Calculated properties

Calculations on L12 TaIr3 [Pm-3m, cubic] (pressurized to 6 GPa) with r2SCAN yield a lattice constant a of 3.877 Å, a density of 21.59 g/cm³, a mean distance to the nearest neighbour of 2.741 Å, a shortest distance from Ir to its first shell of neighbours of 2.741 Å, a longest distance from Ir to its first shell of neighbours of 2.741 Å and a change in volume of -1.635 %. Experimentally, TaIr3 (Pm-3m) at ambient pressure has a = 3.886 Å (diffraction) and a density of 20.6 g/cm³ (approximate).